| Crystal | Space group | System | Functional | Remark | top zone-centre optical mode [cm-1] | measured |
|---|---|---|---|---|---|---|
| LaGaSe2 | P21 | +3% biaxial strain in the (001) plane | HSE06 | without LO-TO splitting | 221 | - |
| PtTe2 | P-3m1 | +1% uniaxial strain along [11-20] | PET-OMat-S (machine-learned potential) | without LO-TO splitting | 170 | - |
| ordered Ga$_{0.25}$Al$_{0.75}$As$_{0.5}$P$_{0.25}$Sb$_{0.25}$ | #6 | (001) in-plane biaxial strain of +1% | GFN1-xTB (tight binding) | without LO-TO splitting | 399 | - |
| ordered SnS$_{0.5}$Te$_{0.5}$ | #166 | under an applied pressure of 2 GPa | rVV10 | without LO-TO splitting | 162 | - |
| ordered Si$_{0.5}$Sn$_{0.5}$ | #186 | - | r2SCAN | without LO-TO splitting | 353 | - |
| Pt$_3$CuAl$_2$ | #156 | (0001) in-plane biaxial strain of +3.6% | PET-MAD-S 1.6 (machine-learned potential) | without LO-TO splitting | 395 | - |
| IrAsTe | #31 | - | PBEsol | without LO-TO splitting | 270 | - |
| Sr$_2$Ca$_2$Mg$_2$P$_2$BiSb | #8 | - | HSE06 | without LO-TO splitting | 303 | - |
| Tl$_2$HSBr | #99 | - | PBEsol | without LO-TO splitting | 2495 | - |
| rubidium tellurite (Rb$_2$TeO$_3$) | #150 | (0001) in-plane biaxial strain of +0.75% | PBEsol | without LO-TO splitting | 742 | - |
| BaCrF$_6$ | #166 | under an applied pressure of 12 GPa | PBEsol | without LO-TO splitting | 666 | - |
| InB$_3$Sb$_2$As$_2$ | #38 | (001) in-plane biaxial strain of -1.5% | r2SCAN | without LO-TO splitting | 620 | - |
| Cr4N | Cmmm | at 2.5 GPa | r2SCAN | without LO-TO splitting | 632 | - |
| D022 VNi$_3$ | - | (001) in-plane biaxial strain of +1.5% | PET-OMAD-S (machine-learned potential) | without LO-TO splitting | 267 | - |
| AlGaSe$_5$ | #82 | under an applied pressure of 1 GPa | PBEsol | without LO-TO splitting | 373 | - |
| In2Ga3P4Sb | R3m | -0.8% biaxial strain in the (0001) plane | PET-MAD-S 1.6 (machine-learned potential) | without LO-TO splitting | 377 | - |
| CdZn$_5$S$_4$Se$_2$ | #156 | under an applied pressure of 1 GPa | PBEsol | without LO-TO splitting | 344 | - |
| LaRhAs | #109 | -2.25% biaxial strain in (001), no Poisson relaxation | r2SCAN | without LO-TO splitting | 262 | - |
| Co$_2$NbSi$_2$ | #139 | (100) in-plane biaxial strain of +0.8% | HSE06 | without LO-TO splitting | 548 | - |
| Cu10InSn | C2/m | - | r2SCAN | without LO-TO splitting | 236 | - |
| wurtzite InP | P63mc | +3% shear strain between [11-20] and [0001] | PBEsol | without LO-TO splitting | 329 | InP (F-43m): highest zone-centre phonon = 304 cm⁻¹ (at room temperature, by Raman scattering, on a single crystal) |
| SnGe$_8$Pb$_3$ | #25 | - | r2SCAN | without LO-TO splitting | 254 | - |
| Sn$_3$SeS$_5$ | #146 | -0.75% axial strain in the [11$\bar{2}$0] direction | rVV10 | without LO-TO splitting | 306 | - |
| ordered Ga$_{0.5}$Al$_{0.5}$P$_{0.75}$Sb$_{0.25}$ | #160 | under +6.75% shear between [0001] and [1$\bar{1}$00] | GFN1-xTB (tight binding) | without LO-TO splitting | 450 | - |